Simulation summary

r²SCAN run on CsScP2Se6 [#149] finished: theoretical E_gap = 2.49 eV
r2SCANh run on SrZn(CN2)2 [#68] finished: theoretical E_gap = 4.80 eV
HSE run on Al2GeTe [#115] finished: theoretical E_gap = 0.99 eV
DD-r2SCANH with spin-orbit coupling run on TiSnF6 [#1] finished: theoretical E_gap = 6.27 eV
r2SCAN0 run on SrB2O4 (strontium metaborate) [#60] finished: theoretical E_gap = 7.89 eV
DD-r2SCANH with spin-orbit coupling run on SrZnO2 (strontium zinc oxide) [#156] finished: theoretical E_gap = 4.40 eV; vs experimental value: SrZnO2 (Pnma): band gap = 3.95 eV (nanostructure, optical absorption edge)
HSE run on Li2O2 (lithium peroxide) [#189] finished: theoretical E_gap = 4.23 eV; vs experimental value: Li2O2 (P63/mmc): optical gap = 3.0 eV (powder, 295 K, UV/Vis diffuse reflectance)
r²SCAN run on TaMo2N [#139], no spin finished: theoretical E_gap = 0.00 eV